Experiment gives CdTe (P63mc) a band gap of 1.47 eV (film, UV-Vis absorption). HSE06 gives tantalum replacing cadmium (Ta_Cd) in wurtzite CdTe (P6₃mc, No. 186) (1 in 18) (remark: doubtful) a calculated maximum bandgap in the neighbourhood of the Fermi energy of 0.828 eV.
HSE06 gives Ba₅Se₃STe (Cm, No. 8) a density of 4.840 g cm⁻³, a mean nearest-neighbour (NN) spacing of 3.248 Å, a lattice constant a of 14.88 Å, a b lattice parameter of 6.693 Å, a c-axis lattice parameter of 10.54 Å and a lattice parameter β (conventional cell) of 134.9 degrees.
r²SCAN predicts that InAlS₂ (C2/m, No. 12) has a volume of 25.5 Å³ per atom.
vdW-DF3-opt2 predicts that Au₂Ag₄InSn₃ (Amm2, No. 38) (remark: doubtful: it includes the strain energy of another functional's geometry) has a formation enthalpy of 0.00 eV atom⁻¹.
PET-OMat-S+D3(BJ) (machine-learned potential) predicts that a two-dimensional structure of AuInTe₂ (Pccm, No. 49) (1 layer) has a formation enthalpy of 0.00 eV atom⁻¹.
PBEsol predicts that Ag4PdSn (C2) has a calculated energy band gap of 0.00 eV.
HSE06 predicts that Ba₂SrMnO₆ (Fm3̄m, No. 225) has a magnetic moment of 0.10 μ_B/atom.
mBEEF predicts that a neutral iron-on-niobium antisite defect (Fe_Nb) in NbFeNiGa (I4̄m2, No. 119) (32-atom cell) (remark: doubtful: the cells may be in different spin or electronic states, so their differences needn't come from the stated change) has an electronic density of states near the Fermi level (within about 0.4 eV) of 0.679 states/eV per atom and a total magnetization of the cell of 11.98 μB.